[HSE06 hybrid DFT] VOCl, 2D sheet, biaxial strain ε∥ = +1% (remark: doubtful: this k-mesh is coarse for a metal): ionisation energy = 7.24 eV
[RPBE] spinel ZnCr2S4 (Fd-3m): largest atomic spin magnetic moment = 3.016 Bohr magnetons
[r2SCAN meta-GGA] CsRbCo2F8 (P4/nmm): net magnetic moment μ = 0.00 μB/atom
[SevenNet-l3i5 (machine-learned potential)] hexagonal Mg2Ni (P6222): formation enthalpy = -0.18 eV per atom; vs observed: formation enthalpy = -39.7 kJ/mol (by calorimetry)
[MACE-MPA-0 (machine-learned potential)] anatase HfO2: atomic volume = 14.2 Å³ per atom; vs observed: HfO2 (P21/c): volume = 11.53 Å³/atom (diffraction)
[HSE06@PBE] γ-TeO2 (P212121), +2.4% uniaxial strain along [100], other dimensions held: calculated band gap = 4.07 eV; vs observed: unstrained TeO2 (P41212): optical gap = 3.5 eV
[rev-vdW-DF2] TaWTe4 (P-6m2): formation enthalpy = -0.16 eV per atom
[PET-OMAD-S (machine-learned potential)] B2 TiCu: atomic volume = 14.0 Å³ per atom; vs observed: TiCu (P4/mmm): volume = 14.08 Å³/atom (diffraction)
[SevenNet-0 (machine-learned potential)] GeSc2Te4 (R3m) (remark: doubtful: it includes the strain energy of another functional's geometry): formation enthalpy = -0.91 eV per atom
[DFT-LDA] PdPtSTe (Pmm2): atomic volume = 21.6 Å³ per atom
[rSCAN] NaPb3 (Pm-3m) (remark: doubtful): average Fermi velocity = 6.268 10⁵ m/s
[PBE+U] LiNiMo2O8 (C2/c): largest atomic spin magnetic moment = 1.820 Bohr magnetons